Calculated properties

crystal & space group & system & functional & remark & calculated VBM–CBM gap [eV] & observed \\
\hline
orthorhombic MgSiN2 & No. 33 & +2.4% (010) biaxial strain & PBE0@PBE & - & 5.91 & unstrained MgSiN2 (wurtzite-type superstructure, orthorhombic, Pna21): band gap = 5.6 eV (powder, X-ray absorption and emission spectroscopy) \\
CuPt-ordered In2PAs & R3m & - & AM05 & doubtful: so small a gap may close between the k-points & 0.02 & - \\
tetragonal ordered Zn0.5Cd0.5O & No. 123 & external pressure of 3 GPa & DFT (PBEsol) & - & 0.00 & - \\
trigonal Ge5Si7 & No. 156 & - & HSEsol & - & 0.73 & - \\
monoclinic MgSnGe2N4 & No. 8 & external pressure of 20 GPa & DFT (PBE) & - & 0.92 & - \\
trigonal CaMg2Bi2 & No. 164 & -4.5% strain applied along the [11-20] axis & GW (G0W0 from PBEsol) & - & 1.02 & - \\
In3P2As & Imm2 & +4.5% uniaxial strain along [100] & HSE06 hybrid DFT & - & 0.55 & - \\
trigonal Pb3Bi2 & No. 164 & - & HSE06 hybrid DFT & - & 0.00 & - \\
monoclinic ordered SnS0.75Se1.25 & No. 8 & (100) plane strained biaxially by +2%, remaining dimensions unchanged & r2SCAN+D3(BJ)-ATM & - & 0.86 & - \\
rhombohedral Cd2TiSnO6 & No. 146 & - & r2SCAN meta-GGA & - & 2.78 & - \\
tetragonal Ba2ZrPbO6 & No. 123 & - & HSE06@PBE & - & 1.63 & - \\
orthorhombic In2Ga & No. 63 & - & DFT (PBEsol) & - & 0.00 & - \\
SnBi2Se2Te2 & - & 2D sheet & DFT-LDA & doubtful: the gap is so narrow that the bands may be crossed or inverted & 0.07 & - \\
ZrMoIr2Si2 & Pmc21 & at 8 GPa & DFT (PBEsol) & - & 0.00 & - \\
monoclinic Sr2SeSO2 & No. 9 & (001) plane strained biaxially by +3%, remaining dimensions unchanged & HSE06@PBE & - & 2.45 & - \\
tetragonal AlSb & No. 129 & - & rev-vdW-DF2 & - & 0.00 & AlSb (sphalerite, F-43m): band gap = 1.58 eV (300 K, indirect) \\
orthorhombic WTiSi2 & No. 44 & +1% strain applied along the [001] axis & revPBE & - & 0.00 & - \\
tetragonal Ni3Zn2Ga & No. 123 & - & DFT (PBE) & - & 0.00 & - \\
HfSSe & - & sheet & DFT (PBEsol) & - & 0.64 & - \\
trigonal ordered W0.5Mo0.5S0.5Se1.5 & No. 156 & -0.8% strain applied along the [11-20] axis & PBE+D3(BJ) & - & 0.47 & - \\
trigonal ordered WS0.5Se1.5 & No. 156 & - & PBE0 & - & 1.96 & - \\
TiHf2S4Se2 & - & 2D sheet & HSE06 hybrid DFT & - & 1.15 & - \\
vacancy-ordered double perovskite K2TiCl6 & No. 225 & - & DFT (PBE) & - & 2.09 & - \\
AlBN2 & R3m & - & DFT-LDA & - & 3.13 & - \\